Task: estimate the PBE+D3 result for AuAlSe$_2$ (Pmn2$_1$).
Answer: calculated VBM–CBM gap 0.35 eV

Q: What does HSE06 hybrid DFT give for a sheet of BN?
A: The EA is 0.95 eV.

Q: What does DFT (PBEsol) give for HfTi$_2$N$_2$O (110) (I4mm) (film thickness 8.7 Å)?
A: The density of electronic states g(E) within roughly 0.2 eV on either side of the Fermi level is 0.504 states/eV per atom.

Q: What does Stillinger-Weber (force field) give for Zn$_6$Te$_3$S$_2$Se (P-4m2)?
A: The bulk modulus K is 84 GPa.

Q: What does DFT (PBEsol) give for the (100) surface of cubic GeTe (Fm-3m) (17.9 Å film) (remark: doubtful: the cells may differ in a second way, such as a distortion that only some of them made, so their differences needn't come from the stated change)?
A: The specific surface energy is 0.21 J m⁻².

Q: What does PW91 give for Ni$_{\mathrm{Cu}}$ (site 1 of 2) in CaCu$_2$SnSe$_4$ (I-4) (1 out of 8) (remark: doubtful: it includes the strain energy of another functional's geometry)?
A: The substitutional energy is 0.54 eV.

Q: What does r2SCAN meta-GGA give for Pb$_3$Se$_2$Te (010) (P2$_1$/m) (film thickness 6.6 Å) (remark: doubtful)?
A: The calculated minimum direct band gap is 0.944 eV.

Q: What does MACE-MPA-0 (machine-learned potential) give for BaEuTi2O6 (I-42m) (remark: doubtful: the cell and its end members may not have kept one structure)?
A: The excess enthalpy over a mechanical mixture of I4/mcm EuTiO$_3$ and I4/mcm BaTiO$_3$ is 13.71 meV atom⁻¹.

Q: What does HSE06 hybrid DFT give for CdZnSiO$_4$ (I2$_1$2$_1$2$_1$)?
A: The calculated largest gap near E$_F$ is 3.938 eV and the calculated highest occupied to lowest unoccupied eigenvalue gap is 3.938 eV.

Q: What does PET-OMat-S (machine-learned potential) give for TaNS (P4/nmm)?
A: The C44 is 71.39 GPa, the Poisson's ratio (Hill) is 0.316, the longitudinal wave velocity of the polycrystalline aggregate is 5.674 km s⁻¹, the polycrystalline transverse sound velocity is 2.944 km s⁻¹ and the Debye temperature (elastic) is 418.0 K.

Q: What does SCAN give for V$_{\mathrm{O}}^{0}$ (next to 1 Hf and 2 Sn) in HfSnO$_4$ (Cmmm) (+1.6% equibiaxial strain parallel to (100) ({110} of the underlying tetragonal lattice), 24-atom simulation cell, pure elements as reservoirs) (remark: doubtful: it includes the strain energy of another functional's geometry)?
A: The ΔE$_f$ is 4.89 eV.

Q: What does DFT (PBEsol) give for CoIr$_2$ (001) (C2/c) (film thickness 4.3 Å)?
A: The specific surface energy is 2.54 J m⁻².

Q: What does optB86b-vdW give for a two-dimensional crystal of BiSbTe$_3$ (R3m) (3L) (remark: doubtful)?
A: The VBM depth below vacuum is 4.93 eV.

Task: estimate the GFN1-xTB (tight binding) result for Cu3AgBr4 (P-43m).
Answer: harmonic mean of the directional hole effective masses 2.315 m_0, VRH shear modulus G 9.04 GPa, modulus of elasticity (Hill average) 25.51 GPa, highest Gamma-point phonon wavenumber of the calculated cell 179.9 cm-1, excess enthalpy over a mechanical mixture of F-43m AgBr and F-43m CuBr -8.313 meV atom⁻¹ and Poisson's ratio (Hill) 0.411

Task: estimate the DFT (PBE) result for tetragonal silicon disulfide.
Answer: mean atomic volume 23.2 Å³ per atom
In experiments on SiS2 (I-42d), the volume is 21.34 Å³/atom (diffraction).

Q: What does SevenNet-0 (machine-learned potential) give for a neutral Nb-on-Co antisite in C15 NbCo2 (Fd-3m) (24-atom cell, Nb-rich)?
A: The ΔE$_f$ is 0.44 eV.